Calculated properties

Fe6Co (R-3m) was studied in BEEF-vdW, where its magnetic moment equals 2.30 μ_B/atom.

Within HLE16, a (001) slab of ferropseudobrookite (ferrous dititanate) (slab thickness = 10.0 Å) is found to have a magnetic moment of 0.50 μ_B/atom.

Within r²SCAN, TmAg2In (Fm-3m, no. 225) is found to have a magnetic moment of 0.40 μ_B/atom.

Co3PdNi2(11-20) (P3m1, no. 156) (slab thickness = 3.8 Å) was studied in PBEsol, where its magnetic moment equals 1.24 μ_B/atom.

Within r²SCAN+D3(BJ)-ATM, Zr2TiGa2 (P4/mbm) is found to have a magnetic moment of 0.44 μ_B/atom.

Within r²SCAN, Ru2AgCuNi2 (Pm, no. 6) is found to have a magnetic moment of 0.73 μ_B/atom.

Within PBEsol, BaRuPtO6 (P312, no. 149) is found to have a magnetic moment of 0.22 μ_B/atom.

Within HSE06, a (10-11)-oriented slab of Fe3SnGe (~8 Å thick, indexed on the ordered crystal's axes, outermost Fe replaced by Os) is found to have a magnetic moment of 1.39 μ_B/atom.

Fe5Co4Pd(110) (P4/m, no. 83) (slab thickness = 9.0 Å) was studied in r²SCAN+rVV10, where its magnetic moment equals 2.31 μ_B/atom.

HfZrV2S8 (C2/m, no. 12) was studied in r²SCAN, where its magnetic moment equals 0.17 μ_B/atom.

Li9Mg2CoO3 (P-3m1) was studied in AM05+U, where its magnetic moment equals 0.09 μ_B/atom.

The (10-10) surface of NaHoS2 (R-3m) (4.5 Å film) was studied in r²SCAN (remark: not the ground state; doubtful: the cell isn't fully relaxed), where its magnetic moment equals 1.00 μ_B/atom.

Within r²SCAN, MnNi2Zn (I4/mmm, no. 139) is found to have a magnetic moment of 1.10 μ_B/atom.

Fe2CoPd8 (C2/m, no. 12) was studied in PBEsol (remark: doubtful), where its magnetic moment equals 0.97 μ_B/atom.

Within vdW-DF2, iron platinum (FePt) (C2/m, no. 12) is found to have a magnetic moment of 1.60 μ_B/atom. Measurements on FePt (P4/mmm) find a saturation moment per atom of 1.7 μB (magnetization).

Within PBEsol, cobalt(II) tellurite (CoTeO3) (Pnma, no. 62) (remark: not the ground state) is found to have a magnetic moment of 0.60 μ_B/atom.

thortveitite-type manganese(II) diarsenate(110) (slab thickness = 15.7 Å) was studied in HSE06 (remark: not the ground state), where its magnetic moment equals 0.91 μ_B/atom.

Within PBEsol, SmNi4Sn2 (I4/mcm, no. 140) is found to have a magnetic moment of 0.82 μ_B/atom.

A (001)-oriented slab of ScZr2Fe (~8 Å thick, indexed on the ordered crystal's axes, outermost Fe replaced by Co) was studied in HSE06, where its magnetic moment equals 0.31 μ_B/atom.

Within HSE06, the (11-20) surface of Ti2RhNiSb2 (R3m) (4.2 Å film) is found to have a magnetic moment of 0.17 μ_B/atom.

Ru2IrCo(11-20) (P-6m2, no. 187) (slab thickness = 5.3 Å) was studied in PBEsol, where its magnetic moment equals 0.43 μ_B/atom.

CoNi4Cu2 (C2/m) was studied in PBEsol, where its magnetic moment equals 0.52 μ_B/atom.

Within HSE06, Ni5Ge(110) (Cmme, no. 67) (slab thickness = 4.0 Å) is found to have a magnetic moment of 0.69 μ_B/atom.

Within PBEsol, the (111) surface of RhNi3 (Pm-3m) (6.2 Å film) is found to have a magnetic moment of 0.76 μ_B/atom.